Simulation summary

| formula | symmetry | system | functional | remark | result | experiment |
|---|---|---|---|---|---|---|
| moly disulfide (MoS2) | - | freestanding sheet, -1% uniaxial strain along a shortest lattice vector | DFT-LDA | - | IP 6.19 eV | - |
| WAs2 | I4/mmm | - | PET-OMAD-S (machine-learned potential) | without LO-TO splitting | highest-frequency Γ mode without LO–TO splitting 178 cm-1 | - |
| delafossite silver cobaltite | R-3m | - | BLYP | - | mean atomic volume 11.5 Å^3/atom | - |
| ordered Ba0.5Sr0.5RuO3 | Amm2 | +0.5% uniaxial strain along [001] | GGA-PBEsol | - | D(E) averaged from about 0.2 eV below to about 0.2 eV above E_F 0.648 states/eV per atom; strain energy 0.138 meV atom⁻¹; uniaxial stress (tension positive) 0.838 GPa | - |
| Zn2TeSe | P-4m2 | +1% biaxial strain in the (100) plane, other dimensions held | HSE06@PBE | - | calculated minimum direct energy gap 1.582 eV | unstrained ZnSe0.5Te0.5 (alloy, F-43m): band gap = 2.12 eV |
| calcium cadmium silicide (Ca2Cd3Si) | R-3m | - | GGA-PBE | - | D(E) averaged from about 0.2 eV below to about 0.2 eV above E_F 0.482 states/eV per atom | - |
| trigonal Te | P3221 | - | AM05 | - | frequency of the lowest Γ-point optical mode (negative values denote imaginary frequencies) 78.90 cm-1 | - |
| ordered Si0.25Ge0.75O2 | C2 | +2% uniaxial strain along [010] | r²SCAN | - | mean atomic volume 14.7 Å^3/atom | - |
| Ce2MnN2Cl2 | I4/mmm | - | MACE-MPA-0 (machine-learned potential) | - | formation energy from the elements -1.54 eV atom⁻¹ | - |
| titanium molybdenum nitride (TiMoN2) | P-6m2 | - | GGA-PBE | - | formation energy from the elements -0.93 eV atom⁻¹ | - |
| strontium vanadium iridium germanide (Sr2V2Ir4Ge3) | Cmcm | - | GGA-PBE | - | largest local magnetic moment (spin contribution) 0.000 μ_B | - |
| In7P5As2 | C2 | C2 order with 48% unlike pairs | GGA-PBE | - | harmonic average of the effective mass of holes over crystal directions 0.069 m_0 | - |
| beta-NaFeO2-type magnesium silicon nitride | - | -1% biaxial strain in the (100) plane | HSE06@PBE | - | calculated minimum direct energy gap 6.064 eV | MgSiN2 (Pna21): smallest direct gap = 6.35 eV (film, optical transmittance) |
| osmium (Os) | P63/mmc | +2.25% biaxial strain in the (0001) plane | PET-OMat-S (machine-learned potential) | - | frequency of the lowest Γ-point optical mode (negative values denote imaginary frequencies) 159.3 cm-1 | - |
| magnesium cadmium zinc telluride (MgCdZnTe3) | P3m1 | -0.5% biaxial strain in the (0001) plane | GGA-PBE | - | harmonic average of the effective mass of holes over crystal directions 0.231 m_0; strain energy 0.357 meV atom⁻¹; average of the two in-plane principal stresses (tension taken as positive) -0.347 GPa | - |
| PbTi2SnO6 | P4/mmm | - | DFT-LDA | - | calculated minimum direct energy gap 1.126 eV | - |
| W2Mo2S7Se | Pm | -1% uniaxial strain along [010] | PBE+D3(BJ) | - | a-axis length 5.495 angstrom; cell parameter along the b axis 3.136 angstrom; c-axis lattice parameter 12.22 angstrom; density ρ 6.805 g/cm3; ⟨d_NN⟩ 2.409 angstrom; minimum first-shell coordination distance d_min of W 2.396 angstrom | - |
| ordered Hf0.75Zr0.25S2 | C2/m | +2% uniaxial strain along [001] | rev-vdW-DF2 | - | mean atomic volume 21.9 Å^3/atom | - |
| ZnSnPAs | I212121 | -1.5% uniaxial strain along [001] | PBE0 | - | calculated minimum direct energy gap 1.827 eV | - |
| ordered In0.25Ga0.25Al0.5N | P3m1 | - | GGA-PBE | - | calculated band gap 1.16 eV | - |
| FeAl2O4 | Fd-3m | +1% uniaxial strain along [110] | MACE-MPA-0 (machine-learned potential) | - | mean atomic volume 10.1 Å^3/atom | unstrained FeAl2O4 (Fd-3m): volume = 9.69 Å³/atom (diffraction) |
| rock-salt silver monochloride | - | - | GGA-PBEsol | - | average electronic part of the relative permittivity 5.471; mean long-wavelength refractive index 2.339; birefringence Δn (n_e − n_o) 0.000 | electronic permittivity = 4 (table mostly at 300 K), refractive index = 2 (rounded) |
| Al2PAs | P3m1 | - | GLLB-SC | - | calculated minimum direct energy gap 3.387 eV | - |
| ordered CdS0.25Se0.5Te0.25 | C2/m | - | RPBE | doubtful: it includes the strain energy of another functional's geometry | formation energy from the elements -0.43 eV atom⁻¹ | - |
| tin cadmium sulfide (Sn2CdS3) | P-3m1 | - | SevenNet-l3i5 (machine-learned potential) | - | frequency of the lowest Γ-point optical mode (negative values denote imaginary frequencies) -26.48 cm-1 | - |
| Cs2LiIrC6N6 | Fm-3m | +2.4% biaxial strain in the (001) plane | GGA-PBEsol | doubtful | harmonic average of the effective mass of holes over crystal directions 2.226 m_0 | - |
| Au2PdInSn4 | P2/m | +1.5% biaxial strain in the (001) plane | WC | - | D(E) averaged from about 0.2 eV below to about 0.2 eV above E_F 0.430 states/eV per atom | - |
| TiOF2 | P4/mmm | at 4.5 GPa | DFT-LDA | doubtful | conduction-band effective mass 1.27 m_0 | - |
| CoNi2Cu2 intermetallic | R3m | - | EAM (force field) | - | mean atomic volume 11.3 Å^3/atom | - |
| Ta6CAsN4 | Pm | +2% uniaxial strain along [100] | GGA-PBE | - | mean atomic volume 13.1 Å^3/atom | - |
| MgZnO2 | Pmn21 | -0.8% uniaxial strain along [001] | r²SCAN+rVV10 | - | strain energy 0.240 meV atom⁻¹; uniaxial stress (tension positive) -0.853 GPa | - |
| monoclinic CoGe | C2/m | -1.2% biaxial strain in the (001) plane | GGA-PBEsol | - | calculated band gap 0.00 eV | unstrained CoGe (P213): band gap = 0 eV (metallic, no gap) |